Simulation summary

| Compound | Symmetry | System | Theory | Remark | Result | expt. |
|---|---|---|---|---|---|---|
| Ga₂Al₃P₃As₂ | R3m | +1.5% biaxial (0001) strain at constant perpendicular cell length | DFT-PBE | - | mean electron mass 0.11 m_e | - |
| BiI3 | P-31m | - | PBE+D3 | - | calculated smallest direct gap 2.267 eV | BiI3 (R-3): smallest direct gap 1.96 eV (single crystal, spectroscopic ellipsometry) |
| Nb₂WVO₈ | C2/m | - | DFT-PBEsol | not the ground state; doubtful: it includes the strain energy of another functional's geometry | energy of formation -2.49 eV/atom | - |
| FeSb₂F₁₂ | I-42d | - | PBE+U | - | lattice constant a 7.883 Å; lattice constant c 16.16 Å | - |
| CdZnGe2O6 | R3 | - | DFT-PBEsol | - | bulk modulus 156 GPa | - |
| CeNi4Si | Cmmm | +0.75% biaxial strain in the (001) plane | DFT-PBE | doubtful | density of states within about 0.2 eV of the Fermi level 1.058 states/eV per atom | - |
| Ge | P63/mmc | - | DFT (LDA) | - | density of states within about 0.2 eV of the Fermi level 0.449 states/eV per atom | - |
| MgSiO3 | C2/m | - | DFT-PBEsol | doubtful | hole mass (harmonic mean over directions) 8.422 m_e | - |
| Sc6InSnC2 | Fm-3m | -2% uniaxial strain along [110] | DFT-PBE | - | volume 18.4 Å³/atom | - |
| Sc3In2N5 | R-3m | - | PET-MAD-S 1.6 (machine-learned potential) | - | energy of formation -1.31 eV/atom | - |
| hcp Ag | - | +0.5% axial strain in the [0001] direction | DFT-PBE | - | mean transverse strain -0.150 % | - |
| YCr4Mn3O12 | Im-3 | - | DFT-r2SCAN | - | largest spin moment on one atom 3.880 μB | - |